Calculated properties

MoTi (space group Cmmm), (100)-oriented surface, 11.1 Å thick film by DFT (r2SCAN) => workfunction 3.6 eV
Ni2Fe3 (space group I4/mmm), (110)-oriented surface, 3.5 Å thick film by DFT (r2SCAN) (remark: doubtful: it includes the strain energy of another functional's geometry) => surface energy per unit area 2.5 J/m²
HfPbO3 (space group Pnma) by DFT (LDA) => calculated smallest valence-to-conduction band gap at the same k-point 2.630 eV [expt.: HfPbO3 (perovskite, Pbam): band gap = 3.4 eV (optical measurement)]
SrIn2SbP (space group P63mc) by DFT (PBE) => cell length a 4.386 angstrom, c-axis lattice parameter 18.61 angstrom, density 5.032 g/cm³, average nearest-neighbor distance 2.863 angstrom, shortest interatomic distance d_min 2.764 angstrom
HfNb2CN2 (space group P-3m1), neutral Hf vacancy, 24-atom cell, from the pure elements by DFT (PBEsol) => formation energy 2.4 eV
Al (space group Fm-3m), In substituting for Al, 12.5% In by DFT (PBE) => N(E) within ~0.4 eV of EF 0.413 states/eV per atom
InAs, slab model of the (110) surface, thickness ≈ 9 Å, P substituted for the outermost As by DFT (PBEsol) => electron affinity 4.2 eV
LaB6 (space group Pm-3m), Zr substituting for La, 1 in 8 by DFT (r2SCAN) => substitutional energy 3.5 eV
NbWSe4 (space group Pmmn), neutral Li interstitial, 24-atom cell, from the pure elements by MACE-MPA-0 (machine-learned potential) (remark: doubtful: it includes the strain energy of another functional's geometry) => formation energy -0.7 eV
In (space group R-3m) by DFT (PBEsol) => N(E) within ~0.2 eV of EF 0.504 states/eV per atom, average band velocity magnitude at EF 11.71 10⁵ m/s
GaIn3O6 (space group Cm) by DFT (PBE) => formation energy per atom -1.6 eV atom⁻¹
Hf3Zr2N5 (space group C2/m), O substituting for N (next to 6 Hf), 1 in 15 by SevenNet-l3i5 (machine-learned potential) => substitutional energy -1.1 eV